1. AgAl3 in P4/mmm: DFT-PBE (remark: without LO-TO splitting) highest phonon wavenumber at q = 0 (without LO–TO splitting) 287 1/cm
2. scrutinyite-type tin dioxide: DFT-PBE (remark: doubtful) harmonic mean of the directional hole effective masses 2.352 mₑ
3. pyrite-type platinum dibismuthide in Pa-3: DFT-PBE electronic DOS in a window of about ±0.4 eV centered on the Fermi energy 0.383 states/eV per atom
4. Cd2SnTe3 in I4/mmm: DFT-PBE length of lattice vector a 4.384 angstrom, c-axis length 18.54 angstrom, density 6.769 g/cm^3, mean nearest-neighbour distance 3.063 angstrom
5. B3N8Ta3 in P-6: PET-OMAD-S (machine-learned potential) (remark: without LO-TO splitting) highest phonon wavenumber at q = 0 (without LO–TO splitting) 1054 1/cm
6. AuCu I: DFT-PBE density 14.42 g/cm^3, mean nearest-neighbour distance 2.718 angstrom, minimum first-shell coordination distance d_min of Cu 2.718 angstrom [experiment: AuCu (tetra-auricupride, P4/mmm): density 15.03 g/cm³]
7. YSi2TaO8 in I-4m2, +3% shear strain between [001] and [110]: HSE06@PBE calculated E_gap 5.48 eV
8. open-framework silicon (Si24), biaxially strained by -2.25% in the (001) plane: GW (G₀W₀@PBE) calculated E_gap 0.92 eV [experiment: unstrained Si (Cmcm): band gap 1.29 eV (powder, optical absorption edge)]
9. PtS7SeSn3 in R3m, +1% strain along [0001], no Poisson relaxation: HSE06@PBE calculated E_gap 1.52 eV
10. C3PbSi2 in Imm2, +0.8% uniaxial deformation along [010]: PET-MAD-S 1.6+D3(BJ) (machine-learned potential) cell volume per atom 12.5 Å³ per atom
11. CaSnPbCl6 in P312, +2.4% biaxial strain in the (0001) plane: DFT-PBE harmonic mean of the directional hole effective masses 0.836 mₑ
12. BaGe in Cmcm: PET-OMat-S (machine-learned potential) enthalpy of formation -0.61 eV atom⁻¹
13. CdHg4Sr2Tl in R-3m: PET-OMAD-S (machine-learned potential) G_Hill 8.58 GPa, VRH-averaged elastic modulus E 23.98 GPa, elastic stiffness constant C11 53.63 GPa, elastic stiffness constant C12 32.78 GPa, elastic stiffness constant C13 28.50 GPa, elastic stiffness constant C33 60.45 GPa
14. Ba2TiMoO6 in P4/mmm, -3.6% uniaxial strain along [110]: PET-MAD-S 1.6 (machine-learned potential) strain energy 14.83 meV atom⁻¹, uniaxial tensile stress (negative in compression) -10.31 GPa
15. InSe, sheet, +2% biaxial strain in its plane: hybrid DFT (HSE06) (remark: doubtful: the step to a band edge, which was taken from another method's bands, may not hold here) ionization potential 6.29 eV
16. La3Co3Sb4 in I-43d: DFT-PBE magnetization M 0.37 μB per atom